DFT results

DFT-PBEsol gives monoclinic ordered PbHf0.5Zr2.5O7 [Pm] an orientationally averaged effective hole mass (harmonic average) of 2.260 mₑ and a mixing energy relative to PbZr3O7 and PbHf3O7 in the P21/m structure of 0.758 meV per atom. DFT-r2SCAN predicts that tetragonal Tl2TeCl4IBr [I4] has an orientationally averaged effective hole mass (harmonic average) of 1.465 mₑ and a mixing energy relative to Tl2TeCl4I2 and Tl2TeCl4Br2 in the I4/m structure of 3.735 meV per atom. DFT-PBEsol predicts that Al2AsSb [Fdd2] has an orientationally averaged effective hole mass (harmonic average) of 0.226 mₑ. HSE06+D3(BJ) gives ZrS3 [P21/m] an orientationally averaged effective hole mass (harmonic average) of 0.649 mₑ. Experimentally, it has a hole mass of 0.87 m_e (along b, nano-ARPES).